Simulation summary

monoclinic V₆C₅ in C2/m, monoclinic by GGA-PBEsol -> mean atomic volume 9.5 Å^3/atom; vs measured: V6C5 (P3112): volume = 9.79 Å³/atom (diffraction)
AuAgCl₆ in R3̄, rhombohedral, -1.5% (0001) biaxial strain, out-of-plane dimension fixed by DFT-LDA -> strain energy per atom 3.040 meV atom⁻¹, half-trace of the in-plane stress tensor (compression negative) -1.656 GPa
Fe3Si in Fm-3m by HSE (remark: doubtful: the run may have ended in a false, metastable or unconverged electronic or spin state; without LO-TO splitting) -> highest Γ-point phonon frequency 339 1/cm
CaScPt₂ in Amm2, orthorhombic by BEEF-vdW -> calculated electronic band gap 0.00 eV